First-principles data

Task: estimate the HSE03 result for Mo4MgAl19 (C2) (two widely spaced dopants).
Answer: mean density of states in a window of roughly ±0.4 eV centred on EF 0.164 states/eV per atom

Q: What does r2SCAN+D3(BJ)-ATM give for a neutral Cu monovacancy (V_{Cu}) (next to 5 Al, 6 Cu and 1 Ga) in Cu7GaAl4 (P-1) (24-site supercell)?
A: The mean density of states in a window of roughly ±0.4 eV centred on EF is 0.221 states/eV per atom.

Task: estimate the PBEsol result for a neutral Sn-on-Ti antisite defect (Sn_{Ti}) (11-fold site) in Ti6GaSn2 (P31m) (27-site supercell).
Answer: mean density of states in a window of roughly ±0.4 eV centred on EF 0.917 states/eV per atom

Q: What does PBEsol give for a Nb-on-Ta substitution (Nb_{Ta}) in D022 TaPd3 (I4/mmm) (1 of 9 replaced)?
A: The mean density of states in a window of roughly ±0.4 eV centred on EF is 0.403 states/eV per atom.

In the lab, MgV2O4 (I41/amd) shows an ordered moment of 0.7 μB (for V, neutron diffraction).
Q: What does vdW-DF-cx give for MgV2O4 (I41/amd)?
A: The mean density of states in a window of roughly ±0.4 eV centred on EF is 0.651 states/eV per atom and the max. atomic spin moment ms is 1.532 Bohr magnetons.

Task: estimate the HSE06 result for TiNb2As (I-4).
Answer: mean density of states in a window of roughly ±0.4 eV centred on EF 0.564 states/eV per atom

Q: What does PBEsol give for Sc2Fe3Ir (R-3m)?
A: The mean density of states in a window of roughly ±0.4 eV centred on EF is 0.911 states/eV per atom, the electron spin polarization in an energy window around EF is -12.49 % and the max. atomic spin moment ms is 1.808 Bohr magnetons.

Task: estimate the HSEsol result for tI32-BaGe3.
Answer: mean density of states in a window of roughly ±0.4 eV centred on EF 0.330 states/eV per atom

Task: estimate the BEEF-vdW result for neutral interstitial C (C_{i}) in MnPt14Pd (P4/mmm) (32-site supercell).
Answer: mean density of states in a window of roughly ±0.4 eV centred on EF 1.223 states/eV per atom, electron spin polarization in an energy window around EF 5.01 %, total spin moment ms of the cell 8.843 Bohr magnetons and max. atomic spin moment ms 3.725 Bohr magnetons

Task: estimate the HISS result for Sr2Au4Ge3As (C222).
Answer: mean density of states in a window of roughly ±0.4 eV centred on EF 0.306 states/eV per atom

Q: What does r2SCAN give for an In-on-Sn substitution (In_{Sn}) in TiSnS4 (Pnc2) (1 of 4 replaced)?
A: The mean density of states in a window of roughly ±0.4 eV centred on EF is 0.365 states/eV per atom.

Q: What does OFR2 give for W substituting for Ta (site 1 of 3) in TiTa3Nb2C3 (P3m1) (1 in 12)?
A: The mean density of states in a window of roughly ±0.4 eV centred on EF is 0.469 states/eV per atom.